* cubic BaF2 (#225): hybrid DFT (HSE06) calculated Eg (direct) 8.95 eV [observed: smallest direct gap 11.0 eV (far-UV reflectance)]
* rock-salt BaTe (Fm-3m): hybrid DFT (HSE06) calculated Eg (direct) 2.71 eV, calculated fundamental gap including spin–orbit effects 2.01 eV
* ZnAl4As4Se (#160): hybrid DFT (HSE06) calculated Eg (direct) 2.53 eV
* CaMg2As2 (#164): hybrid DFT (HSE06) calculated Eg (direct) 2.42 eV
* HfZrSeS5 (#6): hybrid DFT (HSE06) calculated Eg (direct) 1.91 eV
* Ba3S4I2 (#15): hybrid DFT (HSE06) calculated Eg (direct) 3.33 eV
* MnSc2O4 (#227): hybrid DFT (HSE06) calculated Eg (direct) 4.48 eV, ρ_calc 4.03 g/cc, formation energy ΔEcp relative to the most competing phases 1 meV/atom
* perovskite TlCrO3: r2SCAN+U calculated Eg (direct) 0.73 eV
* BaTe2O6 (Cmcm): hybrid DFT (HSE06) calculated Eg (direct) 3.97 eV
* Ca3Si2As4 (#14): hybrid DFT (HSE06) calculated Eg (direct) 1.43 eV
* Li4Mo3O8 (#5): r2SCAN+U calculated Eg (direct) 1.47 eV
* Li2B2Se5 (#15): hybrid DFT (HSE06) calculated Eg (direct) 2.70 eV, calculated fundamental gap including spin–orbit effects 2.46 eV
* AgCuCdSiS4 (#82): hybrid DFT (HSE06) calculated Eg (direct) 2.12 eV
* ZrAuIn (#216): hybrid DFT (HSE06) calculated Eg (direct) 0.88 eV, calculated fundamental gap including spin–orbit effects 0.58 eV
* half-Heusler ZrCoSb (#216): hybrid DFT (HSE06) calculated Eg (direct) 2.53 eV
* K3B6O10Br (#160): hybrid DFT (HSE06) calculated Eg (direct) 6.70 eV